DFT results

In experiments on Ag3In (Pm-3m), the volume is 17.79 Å³/atom (diffraction). Calculations on Ag₃In (Cmmm) with DFT (PBEsol) yield a volume of 18.3 Å³/atom.